According to PBEsol, TaNb3Se6 [Pm] (-1% biaxial strain in the (001) plane) has an average DOS within approximately ±0.2 eV of the Fermi level of 0.414 states/eV per atom, a strain energy per atom of 2.115 meV per atom and an avg. in-plane stress (+ = tension) of -1.553 GPa.
According to PBE+U, Zn3BiFeO6 [Cm, #8] has a lattice parameter a of 5.968 Å, a lattice constant b of 3.443 Å, a c of 14.36 Å and a lattice parameter β (conventional cell) of 98.00 °.
At the LAK level, WAu [Pm-3m, #221] shows an E_f of 1.06 eV per atom.
According to MACE-MPA-0 (machine-learned potential), Ag2Se [Cmce, #64] has an average volume per atom of 21.4 Å^3/atom. Measurements on Ag2Se (P212121) find a volume of 19.86 Å³/atom (290 K, diffraction).